crystal & space group & case & measured & functional & remark & result \\
\hline
type-I clathrate Ba$_{4}$Au$_{3}$Ge$_{20}$ & - & - & - & DFT-r2SCAN & - & cohesive energy 3.92 eV per atom \\
Td-WTe$_{2}$ & - & - & formation enthalpy -0.131 eV/atom (single crystal, 298.15 K, fluorine combustion calorimetry) & HSE06+D3 & - & formation energy from the elements -0.14 eV per atom \\
galaxite (MnAl$_{2}$O$_{4}$) & - & - & - & optB88-vdW & - & atomic volume 10.0 Å3/atom \\
dwornikite (NiSO$_{4}$·H$_{2}$O) & - & - & - & RPBE & - & shear modulus (isotropic average) 29.7 GPa; polycrystalline Young's modulus E 74.5 GPa; isotropic Poisson's ratio 0.256; single-crystal elastic constant C11 116 GPa; single-crystal elastic constant C12 51.7 GPa; single-crystal elastic constant C13 25.8 GPa \\
NbBr$_{5}$ & P$\bar{1}$ & - & - & DFT-r2SCAN & - & lattice parameter a 6.711 angstrom; lattice parameter b 7.286 angstrom; c-axis lattice parameter 9.849 angstrom; lattice angle α 109.19 deg; interaxial angle β 90.97 deg; unit-cell parameter γ 116.07 deg \\
BaNd$_{2}$Ti$_{3}$O$_{10}$ & P2$_{1}$/m & - & - & HSE06+D3 & it relaxed far from the starting structure & formation energy from the elements -3.45 eV per atom \\
WAl$_{4}$ & Cm & - & - & LAK & - & magnetic moment per atom 0.00 μB/atom \\
Ni3TeO6 & R3 & - & volume 10.34 Å³/atom (diffraction) & r2SCAN+D4 & - & atomic volume 10.3 Å3/atom \\
Ba2TiGe2O8 & Cmm2 & - & - & revPBE+D3 & of the electrons alone, at long wavelengths & refractive index 1.86; birefringence 0.0472 \\
PdCrO2 & R-3m & - & - & vdW-DF-cx & - & bulk modulus 181 GPa \\
chalcopyrite CuGaTe$_{2}$ & - & - & band gap 1.23 eV (chalcopyrite) & vdW-DF-cx & - & theoretical energy gap 0.29 eV \\
Sr$_{2}$CuO$_{2}$Cl$_{2}$ & I4/mmm & - & - & r2SCAN+rVV10 & - & formation energy from the elements -2.46 eV per atom \\
rock-salt EuSe & - & - & volume 29.66 Å³/atom (diffraction) & r2SCANh & - & atomic volume 29.4 Å3/atom \\
CsYTe$_{3}$O$_{8}$ & R$\bar{3}$ & on the r2SCAN structure & - & HISS & - & theoretical minimum direct band gap 5.29 eV \\
SnF$_{4}$ & I4/mmm & - & formation enthalpy -1171 kJ/mol & DFT-r2SCAN & - & formation energy from the elements -2.62 eV per atom \\
scheelite SrWO$_{4}$ & I4$_{1}$/a & - & highest zone-centre phonon 921 cm⁻¹ (room-temperature Raman scattering) & AM05 & without LO-TO splitting & highest Γ-point phonon frequency 920 cm-1 \\